First-principles data

Within DFT-LDA, TiSeTe (P3m1) is found to have a calculated E_gap of 0.00 eV.
AlIn2SbAs2 (I-4m2, #119) was studied in PBE0, where its calculated E_gap equals 1.01 eV.
Within GW (G₀W₀@PBE), SrBaOS (P4/mmm, #123) is found to have a calculated E_gap of 2.93 eV.
ordered AuGaSe1.5Te0.5 (P3m1, #156) (cell parameters taken from In2Ga2Se3Te) was studied in PBE+D3(BJ), where its calculated E_gap equals 0.00 eV.
ordered MoS1.75Se0.25 (Pm, #6) (-3% biaxial strain parallel to (001)) was studied in PBE+D3(BJ), where its calculated E_gap equals 0.84 eV.
ReMoSe3Te (P3m1, #156) was studied in LDA (VWN), where its calculated E_gap equals 0.00 eV.
copper antimony disulfide (Pnma, #62) (+5.4% shear, axes [100] and [001]) was studied in HSE06 hybrid DFT, where its calculated E_gap equals 1.44 eV. As measured, CuSbS2 (Pnma) has an optical gap of 1.4 eV (taken as an indirect edge, at an unstated temperature, by diffuse reflectance, on a powder).
Within DFT-LDA, Ga2B2N3Sb (Pmm2, #25) is found to have a calculated E_gap of 0.00 eV.
Within GW (G₀W₀@PBE), Ga3PAs2 (P3m1) is found to have a calculated E_gap of 0.95 eV.
ordered Mg0.5Zn0.5Al2O4 (F-43m, #216) was studied in PW91, where its calculated E_gap equals 4.35 eV.
Within DFT (PBE), NbVO4 (I-4m2, #119) (-0.5% biaxial strain parallel to (001)) is found to have a calculated E_gap of 0.00 eV.
In5P4As (R3m) was studied in PBE+D3(BJ) (remark: doubtful: the gap is so narrow that the bands may be crossed or inverted), where its calculated E_gap equals 0.08 eV.
Within HSE06@PBE, Sn3SSe5 (P3m1) (+1% biaxial strain in the (0001) plane) is found to have a calculated E_gap of 1.01 eV. In the lab, unstrained Sn3SSe5 (alloy, P-3m1) shows an optical gap of 1.41 eV (300 K, piezoreflectance).
zinc-blende gallium antimonide (cell parameters taken from AlSb) was studied in MS2 (remark: doubtful: the gap is so narrow that the bands may be crossed or inverted), where its calculated E_gap equals 0.14 eV. As measured, unstrained GaSb (zincblende, F-43m) has a band gap of 0.81 eV (4 K).
InAgTi2 (P4mm, #99) (-1% strain applied along the [100] axis) was studied in DFT (PBEsol), where its calculated E_gap equals 0.00 eV.
Within DFT (PBE), Hf3BC2 (I4/mmm, #139) is found to have a calculated E_gap of 0.00 eV.